First-principles data

formula, symmetry, case, functional, remark, result, experimental value
ZrTiPd, "P4/nmm, tetragonal", -, DFT (LDA), -, calculated band gap 0.00 eV, -
LaAu2Zn2, "I4/mmm, tetragonal", +1% uniaxial strain along [001], DFT-HSE06, -, lowest optical phonon frequency at Γ (imaginary shown as negative) 58.29 1/cm, -
YMoO3, Pnma, -, DFT-HSE06, not the ground state, distance from yttrium to the furthest atom in its first coordination sphere 2.820 Å, -
Ga2TeSSe, "Cc, monoclinic", -, DFT-PBEsol, -, electron effective mass 0.57 m₀, -
LuInGa2N4, I-4, -, optB88-vdW, -, hole conductivity effective mass (directional harmonic mean) 1.595 m₀, -
Rb2MgHgF6, "Fm-3m, cubic", -, mBEEF, -, ΔH_f -2.84 eV per atom, -
SnGe4C, I-4m2, +1.5% biaxial strain in the (001) plane, DFT-r2SCAN, -, strain perpendicular to the (001) plane -1.168 %, -
Lu2O3, C2/m, -, DFT-PBEsol, without LO-TO splitting, highest phonon wavenumber at q = 0 (without LO–TO splitting) 627 1/cm, Lu2O3 (Ia-3): highest zone-centre phonon 612 cm⁻¹ (Raman)
MgYAu2Cd2, "P-3m1, trigonal", +1.5% biaxial strain in the (0001) plane, DFT-PBEsol, -, lowest optical phonon frequency at Γ (imaginary shown as negative) 49.56 1/cm, -
tetragonal BiOCl, P4/nmm, -, BLYP+D3, -, ΔH_f -1.34 eV per atom, formation enthalpy -1.27 eV/atom (tetragonal)
rock-salt CrN, Fm-3m, -, PBEsol+SOC, -, DOS within ~0.4 eV of E_F 0.913 states/eV per atom; maximum spin magnetic moment on a single atom 2.439 μB; maximum absolute site-resolved orbital moment m_orb 0.036 μB, "ordered moment 2.4 μB (for Cr, in the orthorhombic phase below the Néel point, by neutron diffraction)"
Hg7Se6Te, "R3m, rhombohedral", at 1.5 GPa, DFT-PBEsol, -, average volume per atom 28.8 Å³ per atom, -